Simulation summary

Cd$_{3}$Se$_{2}$Te (Cmc2$_{1}$), -1% biaxial strain in the (010) plane by DFT (PBEsol) => E$_{strain}$ 1.766 meV atom⁻¹, average in-plane stress (tensile positive) -0.815 GPa
Ru5Pt3 (P-6m2), +1% biaxial strain in the (0001) plane by MACE-MPA-0 (machine-learned potential) => E$_{strain}$ 5.450 meV atom⁻¹, average in-plane stress (tensile positive) 5.834 GPa
molybdenum(IV) sulfide, two-dimensional crystal, -0.5% uniaxial strain along a shortest lattice vector by DFT-LDA (remark: doubtful) => harmonic mean of the directional hole effective masses 0.558 m_0
Ga$_{2}$Ni$_{9}$Nb (P4/mmm), +2% biaxial strain in the (001) plane, other dimensions held by DFT (PBEsol) (remark: doubtful: the average over energy may be far from the value at the Fermi level itself, and can even change the other way) => electronic density of states near the Fermi level (within about 0.4 eV) 0.570 states/eV per atom
WMoSe2Te2 (Cm), +2.4% uniaxial strain along [010] by rev-vdW-DF2 => harmonic mean of the directional hole effective masses 1.297 m_0, E$_{strain}$ 5.379 meV atom⁻¹, uniaxial stress σ (positive in tension) 3.082 GPa
SnZnO$_{2}$ (P4mm) by DFT-LDA => calculated E$_{g}$^dir 1.645 eV
CrMo$_{2}$C$_{2}$ (P4/mbm) by DFT (PBE) => largest atomic spin magnetic moment 0.000 μ_B
Cu$_{2}$Ni$_{2}$Ru (I4/mmm) by DFT (PBEsol) => D$_{calc}$ 10.04 g/cc, mean nearest-neighbour distance 2.466 angstrom, length of lattice vector a 2.503 angstrom, unit-cell edge length c 18.25 angstrom, average nearest-neighbor distance at the 12-coordinate Ru site 2.598 angstrom
cubic barium titanium oxide (Pm$\bar{3}$m), -1.6% uniaxial strain along [110] by DFT (PBE) => E$_{strain}$ 2.995 meV atom⁻¹, uniaxial stress σ (positive in tension) -4.512 GPa
Y3FeB7 (Cmcm) by DFT (PBE) => calculated energy band gap 0.0 eV
Pb4SnTe5 (I4/mmm) by DFT (PBE) => Debye temperature derived from elastic moduli 185.4 K
CoMnSr$_{2}$O$_{6}$ (P4/mmm), -2.4% biaxial strain in the (100) plane by MACE-MPA-0 (machine-learned potential) => cell volume per atom 11 Å^3/atom
HfBaN$_{2}$ (R3m), on the lattice of BaHfO2 by DFT (PBEsol) => calculated energy band gap 1.6 eV; vs lab value: unstrained HfBaN2 (P4/nmm): band gap = 2.17 eV (polycrystal, optical absorption edge)
Al$_{3}$Ga$_{2}$As$_{5}$ (I$\bar{4}$m2), +1.6% biaxial strain in the (001) plane by DFT (PBE) => cell volume per atom 24 Å^3/atom
In$_{2}$Cu$_{3}$Li (P$\bar{3}$m1) by revTPSS => electronic density of states near the Fermi level (within about 0.4 eV) 0.371 states/eV per atom
Al$_{2}$NiCo (R3m) by DFT (PBEsol) => cell volume per atom 13 Å^3/atom
GaNiTi (P$\bar{6}$2m) by DFT-LDA => electronic density of states near the Fermi level (within about 0.2 eV) 0.604 states/eV per atom
perovskite-type Sc$_{3}$BIn by PET-OMat-S (machine-learned potential) => isotropic aggregate V$_{P}$ 5.755 km s⁻¹, transverse elastic wave velocity in the polycrystal 3.356 km s⁻¹, Debye temperature derived from elastic moduli 404.0 K
indium(III) antimonide (P4/mmm), started as P4/mmm by optB88-vdW => enthalpy of formation 0.1 eV per atom; vs lab value: InSb (F-43m): formation enthalpy = -30.5 kJ/mol
Zn5S4Te (R3m) by Stillinger-Weber (force field) => C$_{44}$ 25.21 GPa
Ga$_{2}$In$_{2}$P$_{3}$Sb (Amm2) by DFT (PBEsol) => enthalpy of formation -0.2 eV per atom
GaIn$_{2}$N$_{2}$As (Imm2) by MACE-MPA-0 (machine-learned potential) (remark: without LO-TO splitting) => highest optical phonon frequency at Γ 508 1/cm
Ca3CS (Pm-3m) by rSCAN (remark: without LO-TO splitting) => highest optical phonon frequency at Γ 402 1/cm
VZr$_{3}$Ba$_{4}$O$_{12}$ (P4/mmm) by PBE+U => cell volume per atom 15 Å^3/atom
SnTlF$_{3}$ (Pm$\bar{3}$m) by DFT (PBEsol) => cell volume per atom 20 Å^3/atom
Ta$_{2}$HfCaO$_{8}$ (P2) by DFT (PBE) => length of lattice vector a 4.971 angstrom, b 5.845 angstrom, unit-cell edge length c 5.266 angstrom, D$_{calc}$ 7.696 g/cc, mean nearest-neighbour distance 1.986 angstrom, conventional unit-cell parameter β 92.39 degrees
KNa7B4O10 (P1) by PBE+D3(BJ) (remark: doubtful: it includes the strain energy of another functional's geometry) => enthalpy of formation -2.1 eV per atom
PbSiGe$_{2}$ (R3m) by revPBE => electronic density of states near the Fermi level (within about 0.2 eV) 0.161 states/eV per atom, mean Fermi velocity ⟨v$_{F}$⟩ 6.081 10⁵ m/s
MoWTaN$_{3}$ (R3), -0.75% biaxial strain in the (0001) plane by r2SCAN meta-GGA => cell volume per atom 10 Å^3/atom
pyrochlore ytterbium titanate, +3% biaxial strain in the (001) plane by DFT (PBEsol) => cell volume per atom 12 Å^3/atom; vs lab value: unstrained Yb2Ti2O7 (Fd-3m): volume = 11.68 Å³/atom (diffraction)
VSi$_{5}$C$_{6}$ (P3m1), spins ferromagnetic by DFT (PBEsol) => calculated energy band gap 0.0 eV
rock-salt NaBr (Fm-3m) by optB88-vdW => C$_{44}$ 9.91 GPa, Poisson's ratio ν$_{H}$ in the Hill approximation 0.258, isotropic aggregate V$_{P}$ 3.534 km s⁻¹, transverse elastic wave velocity in the polycrystal 2.019 km s⁻¹, Debye temperature derived from elastic moduli 223.5 K; vs lab value: C44 = 9.7 GPa (rock-salt, single crystal, 293 K), Poisson's ratio = 0.267 (rock salt, 300 K, Hill average of single-crystal constants, ultrasonic pulse), longitudinal speed of sound = 3.355 km/s (rock salt, 295 K, Hill average of single-crystal elastic constants, ultrasonic pulse), transverse speed of sound = 1.912 km/s (NaCl structure, polycrystal, derived from elastic constants and density, VRH average), Debye temperature = 225 K (rocksalt, calorimetric, low-temperature limit)